We ran SCAN on tetragonal LaGe$_{2}$TaO$_{8}$ (space group I-4m2) and found that its average volume per atom is 12.7 Å³/atom.
When monoclinic CoNi$_{3}$Ag$_{2}$ (space group P2/m) (constrained to the CoNi$_{3}$Cu$_{2}$ lattice) is calculated with DFT-LDA, the calculated band gap is 0.00 eV.
We ran SOGGA on triclinic SrAgI$_{5}$Br (space group P1) and found that its density of electronic states g(E) within roughly 0.4 eV on either side of the Fermi level is 0.389 states/eV per atom and its enthalpy of mixing ΔH$_{mix}$ from the P-1 end members SrAgBr$_{6}$ and SrAgI$_{6}$ is 12.07 meV per atom.
When Mg6ZnO7 (space group R-3m) is calculated with hybrid DFT (HSE06), the calculated minimum direct band gap is 5.399 eV.
We ran r2SCAN+D3(BJ) on 1T-niobium diselenide and found that its density of electronic states g(E) within roughly 0.2 eV on either side of the Fermi level is 0.599 states/eV per atom and its average Fermi velocity is 4.556 10⁵ m/s.
When rhombohedral LaPtAuIn (space group R3m) is calculated with DFT (r2SCAN), the basal-plane ρλ is 11.20 10⁻¹⁶ Ω m² and the product of resistivity and electron mean free path along the c direction is 21.35 10⁻¹⁶ Ω m².
When trigonal YTlGeCl$_{6}$ (space group P312) is calculated with hybrid DFT (HSE06), the average electron effective mass is 1.72 mₑ.
When orthorhombic BaPdAgSnGe (space group Imm2) is calculated with PET-OMAD-S (machine-learned potential), the average volume per atom is 23.2 Å³/atom.
When tetragonal SrBe$_{2}$P$_{2}$ (space group I4/mmm) is calculated with SCAN, the E$_{f}$ is -0.84 eV per atom.
When Ga2AlP2As (space group Imm2) is calculated with mBEEF (remark: doubtful), the average electron effective mass is 0.36 mₑ.
When tetragonal ordered In$_{0.5}$Al$_{0.5}$Te (space group I4/mcm) is calculated with DFT (r2SCAN), the average volume per atom is 32.2 Å³/atom.
When MnRh2Ga (space group Fm-3m) is calculated with SevenNet-0 (machine-learned potential), the average volume per atom is 14.0 Å³/atom.
When TaSnGe2 (space group P3m1) is calculated with DFT (PBEsol), the E$_{f}$ is 0.29 eV per atom.
We ran DFT (r2SCAN) on tetragonal TiNbGe$_{2}$As$_{2}$ (space group P4mm) and found that its average volume per atom is 16.8 Å³/atom.
When MgO2 (space group Pa-3) (-0.5% biaxial strain in the (001) plane) is calculated with hybrid DFT (HSE06), the calculated band gap is 6.37 eV. As measured, MgO2 (Pa-3) has an optical gap of 4.41 eV (nanostructure, UV-Vis absorption).
When tetragonal BaCa$_{2}$PBi (space group P4mm) is calculated with hybrid DFT (HSE06), the E$_{f}$ is -1.11 eV per atom.
When cubic platinum digermanide (space group Fm-3m) is calculated with DFT (PBEsol), the K$_{0}$ is 131 GPa.
When hexagonal SnFe$_{3}$Ge$_{2}$ (space group P6/mmm) (-1% [11-20] uniaxial strain) is calculated with BEEF-vdW, the magnetization M is 0.83 μ_B/atom.
We ran GW (G0W0@HSE06) on trigonal sodium hexafluorotitanate (space group P-31m) and found that its calculated band gap is 10.32 eV.
When orthorhombic NaGaSeTe (space group I2$_{1}$2$_{1}$2$_{1}$) is calculated with rev-vdW-DF2 (remark: doubtful: it includes the strain energy of another functional's geometry), the E$_{f}$ is -0.67 eV per atom.
When GaAl2P2Sb (space group I-4m2) is calculated with vdW-DF-cx, the minimum optical phonon frequency ω$_{min}$ at the Γ point (imaginary modes negative) is 67.81 cm^-1.
We ran rev-vdW-DF2 on monoclinic AlBN$_{2}$ (space group Cm) (under biaxial strain of +1.5% in the (001) plane, other dimensions fixed) and found that its energy difference ΔE with respect to the unstrained lattice is 6.520 meV per atom and its mean biaxial stress (tension positive) is 7.670 GPa.
When Sn2Si3Ge3 (space group Pm) (+2% uniaxial strain along [001]) is calculated with SevenNet-0 (machine-learned potential), the energy difference ΔE with respect to the unstrained lattice is 1.552 meV per atom and the σ (uniaxial, tension positive) is 1.029 GPa.
When tetragonal CaCuTeF (space group P4/nmm) (+1.5% equibiaxial strain in (001)) is calculated with r2SCANh, the average volume per atom is 19.1 Å³/atom.